DFT results

When MgIr3Al2 (Cmmm) is calculated with r2SCAN, the ⟨q_Bader⟩(Mg) is 1.63 e, the ⟨q_Bader⟩(Ir) is -2.04 e and the ⟨q_Bader⟩(Al) is 2.24 e.
When C14H26CdN2O12 (P-1) is calculated with r²SCAN+rVV10, the conduction-band effective mass at 2° from the a axis is 2.2 m_0 and the electron effective mass along a direction 14° from [01−1] is 14 m_0.
When NiIr5 (Pmmn, No. 59) is calculated with r2SCAN, the shear modulus G is 189 GPa, the Young's modulus E is 480 GPa, the Poisson's ratio σ is 0.27, the mass per unit volume is 20.6 g/cm3, the hydrostatic bulk modulus is 345 GPa and the universal anisotropy index (5G_V/GR + KV/KR − 6) is 0.25.
When Tl2Cu2PaS4 (C2/m, No. 12) is calculated with r2SCAN, the formation enthalpy is -0.94 eV atom⁻¹.
We ran r²SCAN + spin-orbit coupling on BaYSi4N7 (P63mc) and found that its r2SCAN gap with SOC is 3.45 eV. Experimentally, BaYSi4N7 (P63mc) has an optical gap of 4.9 eV (for creating an exciton, at an unstated temperature, by diffuse reflectance).
We ran r2SCAN on YZn11Si (C2/m, No. 12) and found that its interband ε2 at 0.5 eV is 75, its interband ε2 at 0.75 eV is 53, its interband ε2 at 1 eV is 49, its interband ε2 at 1.25 eV is 49, its interband ε2 at 1.5 eV is 49 and its interband ε2 at 2 eV is 41.
We ran r2SCAN on Mo3Se2S2 (P1, No. 1) and found that its average Bader volume of Mo is 13.6 Å³, its average Bader volume of Se is 27.8 Å³ and its average Bader volume of S is 23.1 Å³.
We ran r²SCAN+rVV10 on Y6InSe3 (P21/m) and found that its formation enthalpy is -1.31 eV atom⁻¹.
We ran r2SCAN on HfTiRu2 (P4/mmm, No. 123) and found that its volume-normalised absorption cross-section of a small spherical particle in water over 400–700 nm is 7.6 μm²/μm³ and its volume-normalised absorption cross-section of a small spherical particle in water over 700–1350 nm is 3.6 μm²/μm³.
We ran HSE06 on C12H12Cl2CuN4O10 (P-1) and found that its calculated bandgap energy is 4.19 eV.
We ran r2SCAN on YRh2Zn (P4/mmm) and found that its ⟨q_Bader⟩(Y) is 1.60 e, its ⟨q_Bader⟩(Rh) is -0.88 e and its ⟨q_Bader⟩(Zn) is 0.16 e.
We ran r2SCAN on TiNi6Al3 (P2_1/m, No. 11) and found that its ⟨q_Bader⟩(Ti) is 1.41 e, its ⟨q_Bader⟩(Ni) is -1.19 e and its ⟨q_Bader⟩(Al) is 1.90 e.